## w-BN in P6_3mc, neutral boron vacancy (V_B), calculated in a cell of 48 atoms
r2SCAN+rVV10 results
net spin magnetization integrated over the cell: 3 μB
largest single-site spin moment (m_max): 0.474 μB

## (110) cubic Fe surface in Im-3m, 13.6-Å-thick slab
DFT (LDA) results
theoretical bandgap: 0.0 eV
experiment: bulk Fe (Im-3m): band gap 0 eV (a metal, no gap)

## orthorhombic ordered ScMg0.5Zn0.5AlO4 in Imm2
SevenNet-l3i5 (machine-learned potential) results
E_form: -2.9 eV/atom

## InGa2P3 in Cmc21, (110) surface, 11.7 Å film
PBEsol+D3 results
remark: doubtful: it includes the strain energy of another functional's geometry
surface energy σ: 0.9 J/m2

## SiGe5 in P21
PET-OMat-S (machine-learned potential) results
E_form: 0.2 eV/atom

## trigonal LuF3 (lutetium fluoride) in P-3m1, (11-20) slab, 3.9-Å-thick slab
DFT-r2SCAN results
EA: 1.8 eV

## GaAl2N3 in P3m1, neutral N vacancy (site 4 of 6), 48-atom cell, from the pure elements
PET-OMat-S (machine-learned potential) results
E_form: 4.5 eV

## delta′-NbN in P6_3/mmc, tantalum-for-niobium substitution (Ta_Nb), 25% Ta substitution
LAK results
density of states N(E) averaged over approximately EF ± 0.4 eV: 0.164 states/eV per atom

## MgHgZnTe3 in P3m1
DFT-r2SCAN results
E_form: -0.6 eV/atom

## orthorhombic ordered Sn0.25Si0.75 in Pmma
DFT-PBEsol results
density of states N(E) averaged over approximately EF ± 0.2 eV: 0.154 states/eV per atom

## tetragonal Ga4BiSb3 (gallium bismuth antimonide) in I4mm
DFT (LDA) results
theoretical bandgap: 0.0 eV

## monoclinic ordered In0.25Ga0.75Se in P2_1/m
HSE06@PBE results
theoretical bandgap: 1.5 eV